Formula & Space group & Functional & Result & expt. \\
\hline
PtGeSe & Pca21 & GW (G₀W₀@r²SCAN) & Z_VBM 0.78; quasiparticle renormalization factor Z at the CBM 0.78 & - \\
ZrCoPdIn & F-43m & r2SCAN meta-GGA & total magnetic moment per atom 0.00 Bohr magnetons per atom & - \\
Ag4ZrSe4 & I-42m & r²SCAN+rVV10 & avg. Bader charge (Ag) 0.28 e; avg. Bader charge (Zr) 1.84 e; avg. Bader charge (Se) -0.74 e & - \\
AlB & R3m & r2SCAN meta-GGA & cell volume per atom 11.1 Å³ per atom & - \\
Ba2CrNpO6 & Fm-3m & r²SCAN+U & 5f orbital population per Np atom (occupied states) 3.6; normalized first moment of the occupied Np 5f projected density of states about the VBM -2.06 eV; 2p orbital population per O atom (occupied states) 4.9; normalized first moment of the occupied O 2p projected density of states about the VBM -3.25 eV & - \\
SrAlH4I & C2/m & r2SCAN meta-GGA & valence-band separation E_v1 − E_v2 0.41 eV & - \\
Na3ThF7 & Cm & r2SCAN meta-GGA & valence-band separation E_v1 − E_v2 0.01 eV & - \\
VRhIr4 & Cmmm & r2SCAN meta-GGA & interband imaginary permittivity ε″ at 0.5 eV 147; interband imaginary permittivity ε″ at 0.75 eV 119; interband imaginary permittivity ε″ at 1 eV 75; interband imaginary permittivity ε″ at 1.25 eV 69; interband imaginary permittivity ε″ at 1.5 eV 56; interband imaginary permittivity ε″ at 2 eV 46 & - \\
FeCo3Sb12 & R-3 & r2SCAN meta-GGA & first-neighbor distance r(Co–Sb) 2.53 Å; first-neighbor distance r(Fe–Sb) 2.56 Å & - \\
CsGaH4 & Pnma & r²SCAN shifted to the HSE06 gap & E_onset (direct absorption, α = 1/μm) 6.10 eV; theoretical absorption onset relative to the band gap 0.15 eV; E_onset (direct absorption, α = 10/μm) 6.36 eV; direct contribution to the absorption coefficient at 589 nm 0.00 per μm; limiting efficiency of a 0.5-micrometre-thick solar cell based on the direct absorption spectrum 0.0 % & - \\
LiVF3 & R3c & r²SCAN+U & first-neighbor distance r(Li–F) 1.90 Å; first-neighbor distance r(V–F) 2.08 Å & - \\
Hf5ZnSn3 & P63/mcm & r2SCAN meta-GGA & cell volume per atom 20.5 Å³ per atom & - \\
RbAgSe4 & P212121 & HSE06 hybrid DFT & theoretical band gap E_g 1.95 eV & band gap = 1.58 eV (optical diffuse reflectance) \\
Cu3TiO4 & P21/c & HSE06 hybrid DFT & max. abs. magnetic moment per Cu atom (within atomic spheres) 0.74 μ_B & - \\
TbCo12B6 & R-3m & r2SCAN meta-GGA & μ_Tb (excl. 4f moments) -0.09 μ_B; μ_B (excl. 4f moments) -0.06 μ_B & - \\
Ni2SbTe2 & P63/mmc & HSE06 hybrid DFT & theoretical band gap in the presence of spin-orbit coupling 0.00 eV & - \\